Computed values

When Ba₂MnO₃ (space group #164) (under 8 GPa pressure) is calculated with PBEsol+SOC, the magnetic moment per atom is 0.83 μB/atom.
We ran GGA-PBEsol on brownmillerite Sr₂Fe₂O₅ (space group #57) (+0.8% axial strain in the [010] direction) and found that its atomic volume is 12.9 A^3/atom. In experiments on unstrained Sr2Fe2O5 (Ima2), the volume is 13.57 Å³/atom (diffraction).
We ran HSE on Pt3ZnPbSb (space group P21/m) (remark: doubtful: it includes the strain energy of another functional's geometry) and found that its energy relative to the Amm2 ordering is -11.62 meV/atom.
When MnPtNi₂N (space group #123) (spin-parallel state) is calculated with r²SCAN (remark: doubtful), the atomic volume is 11.3 A^3/atom.
When BaPb3S4 (space group Cmmm) is calculated with r²SCAN, the bulk modulus K is 54 GPa.
When InSnBi (space group I4mm) is calculated with r²SCAN, the atomic volume is 28.6 A^3/atom.
We ran GGA-PBEsol on MnPdP (space group #59) (90° magnetic spiral) and found that its maximum local spin moment is 1.523 μB, its energy relative to the ferromagnetically initialized state is 140.4 meV per Mn atom and its mean density of states in a window of roughly ±0.4 eV centred on E_F is 0.866 states/eV per atom.
We ran SevenNet-l3i5 (machine-learned potential) on ordered K₀.₅Na₀.₅Sr₀.₅Ca₀.₅I₃ (space group #146) (-1% axial strain in the [112̄0] direction) and found that its atomic volume is 45.0 A^3/atom.
We ran rev-vdW-DF2 on AuNbS₃ (space group #11) and found that its atomic volume is 21.1 A^3/atom.
We ran OFR2 on HfTi₄MoSi₄ (space group #83) and found that its theoretical VBM–CBM gap is 0.00 eV.
We ran BEEF-vdW on monoclinic tantalum ditelluride (space group #12) (under 3 GPa pressure) and found that its mean density of states in a window of roughly ±0.2 eV centred on E_F is 0.365 states/eV per atom.
We ran SCAN on Ti₃Ru (space group #225) (under 5 GPa pressure) and found that its mean density of states in a window of roughly ±0.2 eV centred on E_F is 0.760 states/eV per atom, its average v_F is 4.082 10⁵ m/s, its electron spin polarization in an energy window around E_F is -9.66 % and its maximum local spin moment is 1.365 μB.
We ran MACE-MPA-0 (machine-learned potential) on Ag10Au2AlIn3 (space group Pmmm) and found that its min. optical phonon freq. at Γ (imag. as negative) is 27.65 cm-1.
We ran HSE on W₄CuAgGa₂ (space group #6) (biaxially strained by +1.5% in the (001) plane) and found that its atomic volume is 15.8 A^3/atom.
We ran HSE06+D3(BJ) on ordered TaSe₀.₂₅S₂.₇₅ (space group #6) and found that its theoretical E_g^dir is 0.711 eV.
We ran MACE-MPA-0 (machine-learned potential) on AgCuPS₄ (space group #82) (remark: without LO-TO splitting) and found that its highest phonon wavenumber at q = 0 (without LO–TO splitting) is 421 cm-1.
When BaSr₂Ag₄ (space group #71) is calculated with HSE, the mean density of states in a window of roughly ±0.2 eV centred on E_F is 0.436 states/eV per atom.
We ran TM on Si (space group Ia-3) (+3% uniaxial strain along [110]) and found that its atomic volume is 18.0 A^3/atom. As measured, unstrained Si (Ia-3) has a volume of 18.26 Å³/atom (diffraction).
We ran GGA-PBEsol on ordered Sc₂Te₀.₂₅Se₀.₇₅ (space group #107) and found that its mean density of states in a window of roughly ±0.4 eV centred on E_F is 0.913 states/eV per atom.
We ran GGA-PBEsol on Ca3Nb2TiO9 (space group P-3m1) and found that its min. optical phonon freq. at Γ (imag. as negative) is -130.4 cm-1.
We ran HSE06+D3(BJ) on C₄H₆O₄ (space group #14) and found that its theoretical E_g^dir is 5.309 eV.
When Au₂Ag₂Ga (space group #15) is calculated with GGA-PBEsol, the formation energy per atom is -0.10 eV atom⁻¹.
We ran r2SCAN+D4 on K₃Na₂AuO₂Te (space group #115) (biaxially strained by -2% in the (001) plane) and found that its theoretical E_g^dir is 1.897 eV.
We ran vdW-DF-cx on orthorhombic Ti₃Sn and found that its mean density of states in a window of roughly ±0.2 eV centred on E_F is 0.974 states/eV per atom.
We ran PBEsol+DMFT on epsilon-dititanium nitride (space group #136) (biaxially strained by -2.4% in the (100) plane) and found that its highest long-lived on-site d-electron moment in the paramagnetic (PM) phase is 0.093 μB, its max. instantaneous d moment is 1.561 μB and its quasiparticle mass renormalisation is 1.177.
When Hg4Zn4S7Se (space group P3m1) is calculated with HSE, the theoretical VBM–CBM gap is 1.07 eV.
We ran HSE on LiAu₂ (space group #227) (at the lattice parameters of LiPt₂) and found that its theoretical VBM–CBM gap is 0.00 eV.
When BaAgBr₆ (space group #12) is calculated with r²SCAN, the theoretical VBM–CBM gap is 0.00 eV.
When ordered LaFeSi₀.₅Ge₁.₅ (space group #8) is calculated with r2SCAN+rVV10, the mean density of states in a window of roughly ±0.4 eV centred on E_F is 0.541 states/eV per atom.
We ran SevenNet-0 (machine-learned potential) on Cs2Zn2SbP (space group P-6m2) and found that its atomic volume is 33.2 A^3/atom.
When Ag₂HgSnSe₂Te₂ (space group #5) is calculated with HSE, the average electron effective mass is 0.05 m_e.
When La3Y2LuO9 (space group P3m1) is calculated with r²SCAN (remark: doubtful), the m_h* (harmonic average over directions) is 4.937 m_e.